First-principles data

formula  space group  case  functional  mean atomic volume [Å³ per atom]  measured
MnSrCl4  P2/c  -  r2SCAN+U  26  -
K3HoP2O8  P2_1/m  -  r2SCAN meta-GGA  14  -
ScOBr (scandium oxybromide)  Pmmn  -  vdW-DF3-opt2  20  volume = 20.36 Å³/atom (293 K, diffraction)
PON  P32  -  r2SCAN meta-GGA  11  -
Al2CoY  Cmcm  -  r2SCAN meta-GGA  18  -
LiSrBiS  P4/nmm  no spin  r2SCAN meta-GGA  25  -
EuCuSF  P4/nmm  -  r2SCAN meta-GGA  16  volume = 16.85 Å³/atom (diffraction)
LiMn2F6  P21/c  -  r2SCAN meta-GGA  11  -
Ti3Br8  C2  -  r2SCAN+rVV10  27  -
AlMn3C  Pm-3m  no spin  r2SCAN meta-GGA  11  -
Y2PF2  R-3m  -  r2SCAN+rVV10  18  -
Tl2BaF4  I4/mmm  -  DFT (PBE)  25  -
rocksalt dysprosium monoselenide  -  -  DFT (PBE)  24  -
1H-AlCaSi  -  -  r2SCAN meta-GGA  22  -
double perovskite CrFePr2O6  -  -  r2SCAN meta-GGA  12  -
AgAsS2  C2/c  -  DFT (PBE)  21  AgAsS2 (R-3): volume = 21.44 Å³/atom (diffraction)
Cs2PbO3  Cmcm  -  r2SCAN meta-GGA  23  -
LaCs3Br6  P2_1/c  -  r2SCAN meta-GGA  46  -
FeMnS2  Pna2_1  -  r2SCAN meta-GGA  20  -
Mn2Cs3Cl9  P1  -  r2SCAN+U+rVV10  28  -
RhPtTe2  R3m  -  r2SCAN+rVV10  22  -
CoCrO5As  C2/c  -  r2SCAN+U  12  -
NiMn2As  Cmcm  -  r2SCAN meta-GGA  14  -
YLiSF2  Amm2  -  r2SCAN meta-GGA  14  -
TiCu4Se4  P-43m  -  DFT (PBE)  20  -
Sn4KCs3  Cmcm  -  r2SCAN meta-GGA  52  -
SnPbCs  P1  -  r2SCAN meta-GGA  47  -
tetragonal TlInTe2  I4/mcm  -  r2SCAN+rVV10  33  volume = 32.28 Å³/atom (diffraction)
BaLiSb  P-6m2  -  DFT (PBE)  32  BaLiSb (P63/mmc): volume = 31.22 Å³/atom (293 K, diffraction)
Ga2Pt5Ni  I4/mmm  -  r2SCAN meta-GGA  14  -
CaPtBe2  R-3m  -  r2SCAN meta-GGA  16  -
NbTi2La2RbO10  P4mm  -  r2SCAN meta-GGA  14  -